Within r2SCAN+rVV10, In1 Na1 Se4 Y2 [No. 12] is found to have a formation energy of -1.73 eV/atom.
Ba2 O4 Ti1 [No. 40] was studied in r²SCAN, where its volume equals 18.5 Å³/atom. Experiment gives Ba2 O4 Ti1 (P21/c) a volume of 17.65 Å³/atom (diffraction).
Within HSE06, Be1 S2 Zn1 [No. 216] is found to have a calculated band gap of 3.71 eV.
Within r²SCAN, Cd2 Pt1 Y1 [No. 59] (nonmagnetic calculation) is found to have a calculated band gap of 0.00 eV.
Al1 Fe1 O2 [No. 166] was studied in r2SCAN+U, where its magnetic moment equals 0.76 μB/atom.
VCoB5 [P-3m1] was studied in r²SCAN, where its density equals 4.99 g/cm³, its energy above competing phases equals 236 meV/atom, its cohesive energy equals 5.96 eV/atom and its states at Fermi level equals 0.42 per eV per atom.
Ag1 Cd1 Hf2 [No. 129] was studied in r²SCAN, where its formation energy equals -0.12 eV/atom.
Fe3 P1 [No. 225] was studied in r²SCAN, where its formation energy equals -0.10 eV/atom. In the lab, Fe3 P1 (I-4) shows a formation enthalpy of -39 kcal/mol (298 K).
Within r2SCAN+rVV10, Ca3 Na2 Sb4 [No. 4] is found to have a density of 4.07 g/cm³, an energy above competing phases of 6 meV/atom and a cohesive energy of 3.14 eV/atom.
Br6 Li1 Tl3 [No. 225] was studied in r2SCAN+rVV10, where its volume equals 30.4 Å³/atom.
F3 Rb1 V1 [No. 227] was studied in r2SCAN+U, where its density equals 3.86 g/cm³ and its energy above competing phases equals 123 meV/atom.
Mn1 Ni1 O5 V1 [No. 15] was studied in r²SCAN, where its volume equals 11.7 Å³/atom.
Within r2SCAN+U, Fe1 Ir2 Na1 O8 [No. 15] is found to have a volume of 11.2 Å³/atom.
Within r²SCAN, ZrFe2Ir4Pt [I4/mmm] is found to have a formation energy of -0.48 eV/atom.
Within r²SCAN, Be15 Cu2 Sc2 [No. 166] is found to have a magnetic moment of 0.00 μB/atom.
Within r2SCAN+rVV10, Cr1 F4 K3 S2 [No. 2] is found to have a density of 2.67 g/cm³, an energy above competing phases of 79 meV/atom and a cohesive energy of 3.99 eV/atom.
Within r²SCAN, In1 Na1 Se2 [No. 194] is found to have a density of 5.01 g/cm³, an energy above competing phases of 25 meV/atom and a cohesive energy of 3.12 eV/atom.
Within r²SCAN, CsZnBS3 [Ama2] is found to have a density of 3.44 g/cm³, an energy above competing phases of 84 meV/atom and a cohesive energy of 3.79 eV/atom.
Within r²SCAN, Sr2Hg4TlSn [P4/mmm] is found to have a magnetic moment of 0.00 μB/atom.
Within PBE, CsMnGeTe4 [I222] is found to have a formation energy of -0.32 eV/atom.
Within r2SCAN+U, Tl3CrF6 [Fm-3m] is found to have a formation energy of -2.40 eV/atom.
Ni1 P2 Ta4 [No. 63] was studied in r²SCAN, where its formation energy equals -0.65 eV/atom.
Cl1 In1 O3 Ra2 [No. 129] was studied in r²SCAN, where its magnetic moment equals 0.00 μB/atom.
Ba2HfSnO6 [Fm-3m] was studied in DD-RSH-CAM with spin-orbit coupling, where its calculated excess of the least direct gap over the band gap by DD-RSH-CAM equals 0.00 eV.